First-principles data

| Formula | System | Functional | Atomic volume [A^3/atom] | experiment |
|---|---|---|---|---|
| cubic barium metastannate | +2.4% biaxial strain in the (110) plane | GGA-PBEsol | 15 | unstrained BaSnO3 (Pm-3m): volume 13.87 Å³/atom (diffraction) |